First-principles data

| formula | space group | functional | result | lab value |
|---|---|---|---|---|
| CaSnN2 | R-3m | HSE06 | calculated Eg^dir 2.83 eV | band gap = 2.3 eV (UV-vis diffuse reflectance) |
| KCrSe2 | Fd-3m, no. 227 | HSE06 | calculated Eg^dir 1.66 eV | - |
| Co2GaF7 | P-1, no. 2 | r2SCAN+U | calculated Eg^dir 3.52 eV | - |
| KBa2SrCrTiRu2O12 | R3m, no. 160 | HSE06 | calculated Eg^dir 1.57 eV | - |
| PbBi2MgO8 | P-1, no. 2 | HSE06 | calculated Eg^dir 1.02 eV | - |
| Cu2CoSbO5 | C2/c, no. 15 | r2SCAN+U+rVV10 | calculated Eg^dir 0.34 eV | - |
| FeVS2 | C2/c, no. 15 | HSE06 | calculated Eg^dir 1.90 eV | - |
| NaCl-type LaP | - | HSE06 | calculated Eg^dir 0.50 eV; density 5.09 g/cc | density = 5.22 g/cm³ |